First-principles data

Experimentally, SiO2 (P3121) has a volume of 12.62 Å³/atom (diffraction). According to LDA, tetragonal SiO<sub>2</sub> (No. 82) (remark: doubtful) has a volume per atom of 14.2 Å^3/atom. Experiment gives TiN (Fm-3m) a volume of 9.51 Å³/atom (diffraction). According to LDA, rock-salt TiN (Fm-3m) has a volume per atom of 9.1 Å^3/atom. As measured, TaYO4 (P2/c) at ambient pressure has a volume of 12.22 Å³/atom (diffraction). At the PET-OMat-S (machine-learned potential) level, tetragonal TaYO<sub>4</sub> (No. 115) (pressure: 4.5 GPa) shows a volume per atom of 11.4 Å^3/atom. At the MACE-MPA-0+D3(BJ) (machine-learned potential) level, In2TeSe (P3m1) shows a volume per atom of 32.5 Å^3/atom. At the TPSS level, rhombohedral ordered Sc<sub>0.75</sub>Ga<sub>0.25</sub>N (No. 166) shows a volume per atom of 11.0 Å^3/atom. At the SevenNet-0+D3(BJ) (machine-learned potential) level, monoclinic ordered GaTe<sub>0.375</sub>Se<sub>0.375</sub>S<sub>0.25</sub> (No. 8) (uniaxial [010] strain of +4.5%) shows a volume per atom of 26.4 Å^3/atom. At the SevenNet-0 (machine-learned potential) level, RePtSb (F-43m) shows a volume per atom of 19.5 Å^3/atom. According to PET-OMat-S (machine-learned potential), trigonal Sn<sub>3</sub>C (No. 156) has a volume per atom of 24.2 Å^3/atom. According to LDA, rhombohedral RuTiO<sub>3</sub> (No. 161) has a volume per atom of 9.8 Å^3/atom. In experiments on unstrained BaTiO3 (P4mm), the volume is 12.86 Å³/atom (diffraction). At the PET-MAD-S 1.6 (machine-learned potential) level, tetragonal BaTiO3 (P4mm) (-2.4% biaxial strain in the (001) plane) shows a volume per atom of 12.9 Å^3/atom. Measurements on unstrained LiBO2 (P21/c) find a volume of 9.26 Å³/atom (diffraction). According to PBEsol, monoclinic LiBO<sub>2</sub> (No. 14) (uniaxial [001] strain of -1.5%) has a volume per atom of 9.1 Å^3/atom. At the PET-OMat-S (machine-learned potential) level, tetragonal ordered NaTa<sub>0.5</sub>Nb<sub>0.5</sub>O<sub>3</sub> (No. 123) (pressure: 12 GPa) shows a volume per atom of 12.0 Å^3/atom.